With DFT (PBEsol), we obtain for a neutral copper-site vacancy in orthorhombic Al3Cu2 (Immm) (35-atom cell) an average DOS within approximately ±0.4 eV of the Fermi level of 0.356 states/eV per atom.
Calculations on a two-dimensional structure of monoclinic Bi2Sb2Se3Te3 (C2/m) (1 layer) with PBE+D3(BJ) yield an ionisation energy of 5.2 eV.
With MACE-MPA-0 (machine-learned potential), we obtain for rhombohedral HgZnHf2O6 (R3) a bulk elastic modulus of 89 GPa.
With DFT (PBEsol), we obtain for NiAs-type chromium monotelluride(11-20) surface (4.0 Å film) a magnetic moment of 1.7 μB/atom.
Calculations on a substitutional nitrogen impurity at the silicon site (next to 1 C) in cubic Si7C (P-43m) (1 in 28) with DFT (PBE) yield a ΔE_sub of -1.1 eV.
With DFT (PBEsol), we obtain for triclinic GaAgBeS3 (P-1) a mean atomic volume of 19 Å^3/atom.
Calculations on a substitutional arsenic impurity at the selenium site in trigonal TiZrS3Se (P3m1) (1 in 4) with rev-vdW-DF2 yield a ΔE_sub of 1.8 eV.
With PBE+D3, we obtain for rhombohedral GaAl3O6 (R-3) a theoretical largest eigenvalue gap in the neighborhood of the Fermi level of 4.535 eV and a theoretical HOMO-LUMO energy gap ΔEHL of 4.535 eV. Measurements on GaAl3O6 (alloy, R-3c) find a band gap of 7.88 eV (film, XPS energy-loss onset).
Calculations on rhombohedral NbZr3C4(11-20) surface (R-3m) (4.9 Å film) with DFT (PBE) yield a WF of 3.5 eV.
With vdW-DF-cx, we obtain for a neutral bromine-on-carbon antisite in monoclinic YCBr (C2/m) (24-atom cell, from the pure elements) (remark: doubtful: it includes the strain energy of another functional's geometry) an E_form of 2.0 eV.
With DFT (r2SCAN), we obtain for a neutral silicon-site vacancy in monoclinic InScSi2O7 (C2) (33-atom cell) an average nearest-neighbor outward relaxation at the defect site of 0.368 Å and a largest displacement of a host atom of 1.367 Å.
With DFT (PBEsol), we obtain for rock-salt zinc(II) oxide(110) surface (Fm-3m) (9.1 Å film) a conduction band minimum below the vacuum level of 5.2 eV. Measurements on ZnO (P63mc) find an electron affinity of 4.17 eV (conduction band minimum relative to vacuum).